We ran SevenNet-l3i5 (machine-learned potential) on AsVO4 (I4_1/amd) and found that its volume per atom is 12.3 Å^3/atom. We ran rVV10 on HgGaBr4 (P-1) (at 1.5 GPa) and found that its lowest zone-center optical phonon frequency (negative if imaginary) is 23.19 1/cm. We ran revM06 on ZnGeTe2 (P3m1) and found that its calculated lowest direct bandgap is 3.230 eV. When rhombohedral silver fulminate (AgNCO) is calculated with r²SCAN, the static k value is 6.4. When Sr2TaNbF14 (Pm) (+1.5% biaxial strain in the (001) plane) is calculated with r2SCANh, the calculated bandgap is 6.50 eV. When Ba4SiGeS4Se4 (Pm) is calculated with MACE-MPA-0 (machine-learned potential), the volume per atom is 30.5 Å^3/atom. When Ni3Cu (I4/mmm) is calculated with MACE-MPA-0 (machine-learned potential), the volume per atom is 11.2 Å^3/atom. Experiment gives unstrained Ca2CuO3 (Immm) a band gap of 1.7 eV (electron spectroscopy). We ran PBEsol+DMFT on Ca2CuO3 (Immm) (-3% uniaxial strain along [100], other dimensions held) and found that its calculated bandgap is 1.01 eV. We ran r²SCAN on TaRu2Al3 (P4mm) and found that its mass per unit volume is 8.925 g/cm³, its mean nearest-neighbor separation is 2.577 Å, its unit cell dimension a is 3.070 Å, its cell parameter along the c axis is 9.159 Å and its avg. NN distance at the Ru site (12 neighbors) is 2.743 Å. When Pb2Nb2O7 (Cmc2_1) is calculated with SevenNet-0 (machine-learned potential), the lowest zone-center optical phonon frequency (negative if imaginary) is 11.69 1/cm. When ScPt2In (Cmcm) is calculated with GGA-PBEsol, the DOS near E_F (about ±0.2 eV) is 0.479 states/eV per atom, the Hill-averaged shear modulus G_H is 56.04 GPa, the Hill Young's modulus E_H is 150.4 GPa, the polycrystalline Poisson's ratio ν (Hill average) is 0.342, the longitudinal acoustic velocity (polycrystalline average) is 4.177 km/s and the shear sound speed (polycrystalline) is 2.050 km/s. When Ti3Zn (I4/mmm) is calculated with r²SCAN, the lowest zone-center optical phonon frequency (negative if imaginary) is 164.8 1/cm, the basal-plane ρ_e-ph at 300 K is 54.51 μΩ·cm, the phonon-induced electrical resistivity in the c direction at 300 K is 61.11 μΩ·cm, the λ_ep is 0.419 and the mean free path of electrons at 300 K is 2.992 nm.